r2SCAN meta-GGA predicts that CaMg4Pd2 intermetallic [P42/mnm] has a density of 3.95 g/cm³, an energy above competing phases of 29 meV/atom, a cohesive energy of 2.92 eV/atom and a states at Fermi level of 0.43 per eV per atom.
r2SCAN meta-GGA predicts that the (110) tetragonal tungsten bronze Ba3Nb5O15 surface has a work function of 2.40 eV.
r2SCAN meta-GGA predicts that SmPd2Al3 intermetallic [P6/mmm] has a volume of 17.8 Å³ per atom. Measurements on it find a volume of 17.76 Å³/atom (diffraction).
r2SCAN meta-GGA predicts that the (110) surface of calcium iron oxide CaFeO2 [P-421m] (atoms: as cut, against: InP) has a semilocal ionisation energy of 5.42 eV and a semilocal electron affinity of 4.35 eV.
r2SCAN meta-GGA gives the (101) surface of sodium zinc fluoride Na2ZnF4 [Pbam] a surface energy of 0.52 J/m².
PBEsol ΔSCF, scaled to measurement gives La2SiO4Se [Pbcm] an estimated energy of Ce³⁺'s lowest 4f-5d absorption of 3.64 eV.
r2SCAN+rVV10 gives the (001) surface of C49 HfSi2 [Cmcm] a work function of 4.41 eV. Experimentally, HfSi2 (Cmcm) has a work function of 4.51 eV (298 K).
PET-MAD, on structures that it relaxed and DFT didn't gives the (010) surface of rhodium zinc silicide Rh3Zn2Si [Cmmm] (remark: on the RhZn side of (010), with the saddle 0.49 eV below the gas) a barrier to splitting gaseous H2 by a learned potential, which relaxed the structures of 0.00 eV.
r2SCAN+D4 gives the (0001) rhombohedral dibismuth tritelluride surface [R-3m] a surface energy of 0.13 J/m².
r2SCAN meta-GGA gives Gd12BiNb3O28 [C2/m] a formation energy of -3.40 eV per atom.
HSE06 hybrid DFT gives beta-BaZr(PO4)2 a computed least direct gap of 5.75 eV and a computed band gap with spin-orbit coupling of 5.66 eV.
r2SCAN+rVV10 predicts that the (111) surface of NaNdPt4 [F-43m] has a surface energy of 1.65 J/m².
the study of a defect in HSE06 (with r2SCAN's lattice and size correction) gives a ruthenium atom occupying an indium lattice site (Ru(In)) in beta-diindium trisulfide a defect's donor level by HSE06, below the conduction-band bottom of 1.43 eV, a defect's acceptor level by HSE06, above the valence-band top of 1.27 eV and a defect's deepest level by HSE06, from the nearer band edge of 0.60 eV.
r2SCAN meta-GGA gives Sc2InTe4 [Cmcm] a shear modulus of 20 GPa and a Young's modulus of 53 GPa.
r2SCAN meta-GGA gives Sr2ZnAl [Amm2] a volume of 32.4 Å³ per atom.
r2SCAN meta-GGA gives the yttrium indium oxide Y6In2O [P-3m1] a shear modulus of 41 GPa and a Young's modulus of 101 GPa.
HSE06 hybrid DFT gives zirconium molybdenum phosphate (Zr2MoO4(PO4)2) [Pbcn] a computed least direct gap of 4.84 eV, a computed band gap with spin-orbit coupling of 4.83 eV, a density of 3.29 g/cm³ and an energy above competing phases of -24 meV/atom.
rev-vdW-DF2 predicts that 1T-TiS2 [P-3m1] has a formation energy of -1.40 eV per atom. As measured, it has a formation enthalpy of -407 kJ/mol, or -1.406 eV/atom (powder, thermochemical tables of Kubaschewski et al.).
r2SCAN meta-GGA predicts that GeSi2O6 [C2] has a formation energy of -2.58 eV per atom.
r2SCAN+rVV10 gives the (311) spinel magnesium scandium selenide surface a surface energy of 0.80 J/m².
the study of doping limits (r2SCAN, against HSE06's band edges) gives Na2Sn(C2O4)2 [C2/c] a n-type doping limit below the conduction-band bottom of 2.06 eV.
r2SCAN meta-GGA predicts that CaAu6Ge2 [P4/mmm] has a volume of 19.2 Å³ per atom.
r2SCAN+rVV10 predicts that the (010) cation-ordered wurtzite Zn3WN4 surface has a semilocal electron affinity of 2.79 eV and a semilocal ionisation energy of 5.76 eV.
the study of doping limits (r2SCAN+rVV10, against HSE06's band edges) predicts that black P [Cmce] has a n-type doping limit below the conduction-band bottom of -0.95 eV, a p-type doping limit above the valence-band top of -1.47 eV and a lower doping limit of -1.47 eV.